compound; symmetry; system; functional; ΔH_f [eV atom⁻¹]; experimental value
orthorhombic cesium orthophosphate (Cs3PO4); Pnma; without spin polarization; DFT (r2SCAN); -2.35; Cs3PO4 (Pnma): formation enthalpy = -1909 kJ/mol (298 K)
hexagonal TiMoB4; P6/mmm; -; DFT (r2SCAN); -0.71; -
Ac2IrTl4In4; P4/mmm; -; DFT (r2SCAN); -0.28; -
spinel sodium wolframate; -; -; DFT (r2SCAN); -2.34; formation enthalpy = -1547 kJ/mol
hexagonal Mg2Zn3Si; P63/mmc; -; DFT (r2SCAN); -0.03; -
tetragonal Ca3Pd3H2; P4/mmm; -; DFT (r2SCAN); -0.64; -
Ti(N3)Cl3; P-1; -; r²SCAN+D4; -0.91; -
La3PbN; Pm-3m; -; DFT-PBEsol; -0.99; -
hexagonal RbHTe; P63mc; -; DFT (r2SCAN); -0.62; -
trigonal YIr2P2; P-3m1; -; DFT (r2SCAN); -1.08; -
orthorhombic zinc(II) chloride (ZnCl2); Pna21; -; DFT (r2SCAN); -1.38; formation enthalpy = -415.1 kJ/mol (at 298 K)
hafnium indium carbide MAX phase; -; -; r²SCAN+rVV10; -0.84; -